Crystal & Space group & System & Functional & Remark & Volume [Å³/atom] & measured \\
\hline
ZrZnGa$_{2}$ & P4/mmm, No. 123 & - & hybrid DFT (HSE06) & - & 16.7 & - \\
rock-salt ScS & Fm-3m & -1.5% uniaxial strain along [001] & hybrid DFT (HSE06) & - & 17.2 & unstrained ScS (Fm-3m): volume = 17.23 Å³/atom (diffraction) \\
ordered Sn$_{0.25}$Ge$_{0.75}$S$_{2}$ & C2/m, No. 12 & - & r2SCAN+D3(BJ) & - & 20.6 & - \\
SrO$_{4}$I$_{2}$ & Ccce, No. 68 & - & vdW-DF-cx & doubtful: it relaxed to a cell whose proportions differ from the given one's by over 8% & 18.7 & - \\
ordered Si$_{0.5}$Sn$_{0.5}$ & Pmma, No. 51 & (001) biaxial strain, ε = +1.2% & PET-OMAD-S (machine-learned potential) & - & 26.9 & - \\
LaOsSi$_{3}$ & I4mm, No. 107 & - & SCAN+rVV10 & - & 18.0 & - \\
MAX-phase niobium gallium carbide & - & - & hybrid DFT (HSE06) & - & 14.3 & - \\
ZrSSe & P6$_{3}$mc, No. 186 & - & HSE06+D3 & - & 24.9 & - \\